Calculated properties

| formula | space group | case | observed | method | V/N [Å³ per atom] |
|---|---|---|---|---|---|
| BaPb3Br4F4 | #99 | - | - | r²SCAN+rVV10 | 22.6 |
| NaBaPd | #63 | nonmagnetic calculation | - | r²SCAN+rVV10 | 33.1 |
| Li3YI6 | #5 | - | - | r²SCAN+rVV10 | 32.9 |
| Cs3P7 | #146 | - | - | HSEsol | 35.0 |
| CsS3 | #2 | - | volume = 30.64 Å³/atom (diffraction) | DFT (PBE) | 34.5 |
| NaMgBi | #129 | - | - | DFT (PBE) | 29.5 |
| Li5Cu3Re8O32 | #143 | - | - | r2SCAN meta-GGA | 36.4 |
| Cd3Cr2O6 | #12 | - | - | r²SCAN+U | 12.0 |